When Zn2SiGeN4 (Pc) is calculated with MS2, the theoretical direct band gap is 2.856 eV.

We ran GGA-PBEsol on InAl2P3 (P3m1) and found that its theoretical direct band gap is 1.845 eV.

We ran SCAN on β-Sb2Te3 (C2/m) (remark: doubtful: the gap is so narrow that the bands may be crossed or inverted) and found that its theoretical direct band gap is 0.228 eV.

When YAgTe2 (P-42_1m) (-2% [110] uniaxial strain) is calculated with PBE0@PBE, the theoretical direct band gap is 2.247 eV.

When Mg2SnSiN4 (I-4) (-3% biaxial strain in the (001) plane, other dimensions held) is calculated with HSE06@PBE, the theoretical direct band gap is 4.045 eV.

When ordered PbZr0.5Ti0.5O3 (Pmm2) ((001) in-plane biaxial strain of +4.5%) is calculated with r²SCAN (remark: doubtful: the cells may differ in a second way, such as a distortion that only some of them made, so their differences needn't come from the stated change), the theoretical direct band gap is 2.762 eV.

When ordered In0.5Ga0.5S (P-6m2) (uniaxially strained by -2.25% along [1-100], zero transverse strain) is calculated with HSE06@PBE, the theoretical direct band gap is 1.998 eV.

When In2GeSiO7 (Cm) is calculated with GGA-PBE, the theoretical direct band gap is 2.240 eV.

We ran GGA-PBEsol on CdLaScO4 (I4mm) and found that its theoretical direct band gap is 1.699 eV.

We ran GGA-PBE on ordered In0.6Al0.4As (Cm) ((100) in-plane biaxial strain of +1.5%) and found that its theoretical direct band gap is 0.177 eV.

We ran revPBE on AlB2N3 (Cmc2_1) (under 16 GPa pressure) and found that its theoretical direct band gap is 4.638 eV.

We ran GGA-PBEsol on In5Al3N8 (P1) and found that its theoretical direct band gap is 0.814 eV.

We ran LDA on ordered GaTe0.25Se0.5S0.25 (R3m) and found that its theoretical direct band gap is 0.559 eV.

We ran GGA-PBEsol on KYHg2Cl8 (Cm) and found that its theoretical direct band gap is 2.116 eV.

We ran HSE06+D4 on α-silicon nitride (P31c) ((11-20) in-plane biaxial strain of +1%) and found that its theoretical direct band gap is 6.197 eV. As measured, unstrained Si3N4 (P31c) has an optical gap of 5.6 eV (powder, diffuse reflectance edge).

When yttrium tantalate (P-4m2) (cell parameters taken from InTaO4) is calculated with LDA, the theoretical direct band gap is 2.909 eV. As measured, unstrained YTaO4 (C2/c) has a band gap of 5.0 eV (transmittance).